Calculated properties

crystal, symmetry, system, expt., method, remark, result
CsCl-type CaPd, Pm-3m, -, -, RPBE, -, density of states within about 0.2 eV of the Fermi level 0.396 states/eV per atom
rock-salt KCl, Fm-3m, -, "volume = 31.08 Å³/atom (298 K, diffraction)", PET-OMat-S (machine-learned potential), -, volume 33 Å³/atom
Sn4Ge2SeTe5, P3m1, +1.5% biaxial strain in the (0001) plane, -, PBE, -, strain normal to the (0001) plane -1.616 %
In2Au3Sn2, C2/m, on the lattice of In2Cu3Sn2, -, PBE, -, computed band gap 0.0 eV
InAlNSb, Cm, -, -, PBEsol, -, shortest distance from Al to its first shell of neighbours 1.849 Å; longest distance from Al to its first shell of neighbours 1.909 Å
monoclinic YNbO4, -, +0.75% uniaxial strain along [001], -, PBEsol, -, longest distance from Y to its first shell of neighbours 2.394 Å; mean transverse strain -0.221 %
Li2CO3, C2/m, -, Li2CO3 (C2/c): volume = 9.74 Å³/atom (diffraction), RPBE, -, volume 10 Å³/atom
ZrCl4, P2/c, -, volume = 27.82 Å³/atom (diffraction), LDA, -, volume 24 Å³/atom
ordered Sn0.5Ge2.5N4, F-43m, -, -, PET-OMat-S (machine-learned potential), -, volume 11 Å³/atom
MgMnTe2, P-4m2, -, -, r2SCAN+rVV10, -, net moment 0.0 μB/atom
NiAl5, R-3c, -, -, r2SCAN+rVV10, -, computed band gap 0.0 eV
NaAlTe2, I4/mcm, -1% biaxial strain in the (001) plane, -, PBE, -, computed smallest direct gap 1.108 eV
Cu2CoSnSe4, C2, -, -, HSE06, -, computed band gap 0.9 eV
Hf2TiTaO8, P2/m, -, -, SevenNet-l3i5 (machine-learned potential), -, lowest optical phonon at the zone centre (negative if imaginary) 72.08 cm⁻¹
1T-HfSe2, P-3m1, at 2 GPa, -, r2SCAN+D3(BJ), -, volume 24 Å³/atom
TiSi, Fm-3m, -, -, PBEsol, -, volume 16 Å³/atom
In3O4I, P4/mmm, -, -, MACE-MPA-0 (machine-learned potential), -, volume 17 Å³/atom
Na5LiS6, Amm2, +1.6% biaxial strain in the (010) plane, -, PBEsol, -, mean electron mass 0.35 m_e
CsPbClBr2, P4/mmm, at 1.5 GPa, CsPbClBr2 (phase not stated) at ambient pressure: band gap = 2.57 eV (polycrystal), LDA, -, computed band gap 1.4 eV
IrNi3Si4, Pm, -, -, GFN1-xTB (tight binding), doubtful: it relaxed to a cell whose proportions differ from the given one's by over 8%, volume 14 Å³/atom
VZrSSe3, P3m1, -, -, LDA, -, net moment 0.2 μB/atom
InS, Fm-3m, -, InS (Pnnm): formation enthalpy = -138.1 kJ/mol (298.15 K), LDA, doubtful: it includes the strain energy of another functional's geometry, energy of formation -0.5 eV/atom
CrFeB8, C2/m, -, -, r2SCAN+rVV10, -, density of states within about 0.2 eV of the Fermi level 0.091 states/eV per atom
4H-SiC, P63mc, +2% uniaxial strain along [11-20], -, MACE-MPA-0 (machine-learned potential), -, lowest optical phonon at the zone centre (negative if imaginary) 185.8 cm⁻¹
Ag5CuSn6, P-3m1, -1% biaxial strain in the (0001) plane, -, LDA, -, volume 21 Å³/atom
GeSi2, P3m1, +2% uniaxial strain along [0001], -, PBEsol, -, mean transverse strain -0.321 %
ordered In0.5Ga0.5Sb, P3m1, "+2% biaxial strain in the (0001) plane, other dimensions held", -, SevenNet-0 (machine-learned potential), -, lowest optical phonon at the zone centre (negative if imaginary) 42.31 cm⁻¹
CoNi3O4, Cmmm, "+3% uniaxial strain along [001], other dimensions held", -, rigid-ion Morse (force field), -, "energy relative to the unstrained cell 8.065 meV/atom; uniaxial stress, positive in tension 8.947 GPa"
Sc2In2Al3N7, Cm, -0.75% biaxial strain in the (001) plane, -, PBEsol, -, "hole mass (harmonic mean over directions) 0.553 m_e; energy relative to the unstrained cell 1.742 meV/atom; mean in-plane stress, positive in tension -3.397 GPa"
GaSbSTe2, R3m, -, -, PET-OMat-S+D3(BJ) (machine-learned potential), -, energy of formation -0.2 eV/atom
Ag6InSn, P4/mmm, "+3% biaxial strain in the (001) plane, other dimensions held", -, LDA, doubtful, energy relative to the unstrained cell 21.05 meV/atom
CsPt2S3, R-3m, -, -, r²SCAN, -, density 6.588 g/cm³; mean distance to the nearest neighbour 2.557 Å; lattice constant a 7.113 Å; lattice constant c 21.38 Å; mean distance from the Cs site to its 6 nearest neighbours 3.632 Å